compound  symmetry  case  method  average volume per atom [Å3/atom]  measured
Al3Fe2  P-3m1, No. 164  -  DFT-LDA  13.5  -
antiperovskite Ca3SnO  Pm-3m  +1.5% biaxial strain in the (111) plane  B1WC  22.4  unstrained Ca3SnO (Pm-3m): volume = 22.59 Å³/atom (diffraction)